Simulation summary

At the LDA+U level, pyrophyllite dehydroxylate (Al2Si4O11) shows a calculated band gap E_g of 4.03 eV.
At the GLLB-SC level, ordered GaP0.5As0.5 (P3m1) ((0001) in-plane biaxial strain of +0.5%) shows a calculated band gap E_g of 1.50 eV. When unstrained GaP0.5As0.5 (alloy, F-43m) is measured, the band gap is 2.0 eV (300 K).
At the HSE06 level, V2Au (C2/m) (remark: without LO-TO splitting) shows a highest phonon wavenumber at q = 0 (without LO–TO splitting) of 318 cm^-1.
At the r2SCAN+SOC level, epsilon-Cu3Sn (Pmmn) (+1.6% biaxial strain in the (001) plane) shows a near-Fermi-level density of states (DOS, window half-width ≈ 0.2 eV) of 0.247 states/eV per atom, a strain energy per atom of 3.191 meV/atom and a ⟨σ_∥⟩ (tension positive) of 2.099 GPa.
According to PBEsol, SnGeSi4 (P3m1) has a G_VRH of 46.65 GPa, an aggregate Young's modulus Y (VRH) of 116.0 GPa, an elastic stiffness c11 of 139.2 GPa, an elastic stiffness c12 of 45.31 GPa, an elastic stiffness c13 of 36.76 GPa and an elastic stiffness c33 of 161.8 GPa.
According to TASK, Ba2TiTaO6 (Fm-3m) has a calculated band gap E_g of 0.00 eV.
At the r2SCAN+D4 level, antifluorite Mg2C shows a mean atomic volume of 13.2 A^3/atom.
According to HSE06, Nb2V3Fe (R-3m) ((0001) in-plane biaxial strain of -3%) (remark: without LO-TO splitting) has a highest phonon wavenumber at q = 0 (without LO–TO splitting) of 441 cm^-1.
At the PBEsol level, KPS2 (P-3m1) shows an effective mass of electrons of 0.21 m0.
According to r²SCAN, TiS (P63/mmc) has a near-Fermi-level density of states (DOS, window half-width ≈ 0.2 eV) of 0.614 states/eV per atom and a mean Fermi velocity ⟨v_F⟩ of 2.750 10⁵ m/s.
At the PET-OMat-S (machine-learned potential) level, Ir4P4Te3S (R3) shows an E_form of -0.52 eV atom⁻¹.
At the rVV10 level, MgYAl4 (Immm) shows a near-Fermi-level density of states (DOS, window half-width ≈ 0.2 eV) of 0.365 states/eV per atom.
At the HSE06 level, V4ZnInN2 (P-6m2) shows a calculated band gap E_g of 0.00 eV.
At the HSE06 level, Cu2Ag2In (Cm) shows a calculated band gap E_g of 0.00 eV.
At the SevenNet-0 (machine-learned potential) level, CsNaCdS2 (I-4m2) shows an E_form of -0.96 eV atom⁻¹.
According to PET-MAD-S 1.6 (machine-learned potential), Pb3SeTe2 (Immm) has an E_form of -0.56 eV atom⁻¹.
According to PET-MAD-S 1.6 (machine-learned potential), HfTeF2 (R3m) (remark: without LO-TO splitting) has a highest phonon wavenumber at q = 0 (without LO–TO splitting) of 481 cm^-1.
At the HSE06 level, BaRh2Sn2 (I4/mmm) shows a calculated band gap E_g of 0.00 eV.
At the PBE0 level, CdO (Pm-3n) shows a calculated lowest direct bandgap of 2.281 eV. In the lab, CdO (Fm-3m) shows a smallest direct gap of 2.35 eV (295 K).
According to HSE06, ZnLaAg2 (R-3m) has a Debye temperature from elastic constants of 205.5 K.
According to SevenNet-0 (machine-learned potential), BaZrAs2O8 (C2/m) has an E_form of -2.20 eV atom⁻¹.
At the HSE06 level, MoGeSi (P-62m) shows an E_form of 0.19 eV atom⁻¹.
At the rSCAN level, Ta2Tl (I4/mmm) shows a near-Fermi-level density of states (DOS, window half-width ≈ 0.2 eV) of 0.630 states/eV per atom and a mean Fermi velocity ⟨v_F⟩ of 4.435 10⁵ m/s.
At the LDA level, In3Al2P4Sb (R3m) shows a calculated band gap E_g of 0.00 eV.
At the PBEsol level, TaMoW2 (Fm-3m) shows a resistivity ρ at 300 K of 5.0 μΩ·cm.
According to HSE06, MoP2 (Cmc21) (-1.5% strain applied along the [100] axis) has a lowest optical phonon frequency at Γ (imaginary shown as negative) of 226.5 cm^-1.
At the r²SCAN level, CaZrH6 (Fm-3m) shows a lowest optical phonon frequency at Γ (imaginary shown as negative) of -481.0 cm^-1.
According to LAK, RhNiP (F-43m) has an E_form of -0.62 eV atom⁻¹.
According to PBEsol, CaInAlGe2 (P3m1) has a near-Fermi-level density of states (DOS, window half-width ≈ 0.2 eV) of 0.131 states/eV per atom, a G_VRH of 32.39 GPa, an aggregate Young's modulus Y (VRH) of 81.21 GPa, an elastic stiffness c11 of 111.6 GPa, an elastic stiffness c12 of 42.01 GPa and an elastic stiffness c13 of 28.96 GPa.
At the HSE06 level, ScSbO3 (C2/m) shows an E_form of -2.40 eV atom⁻¹.
According to optB88-vdW, CoCuAl (P4/nmm) has a near-Fermi-level density of states (DOS, window half-width ≈ 0.2 eV) of 0.752 states/eV per atom, a spin polarisation near the Fermi level of -55.32 % and a maximum local spin moment of 1.273 μB.
According to MACE-MPA-0 (machine-learned potential), B11 TiAg (P4/nmm) (+2.4% strain applied along the [110] axis) has a mean atomic volume of 17.7 A^3/atom. When unstrained TiAg (P4/mmm) is measured, the volume is 17.17 Å³/atom (diffraction).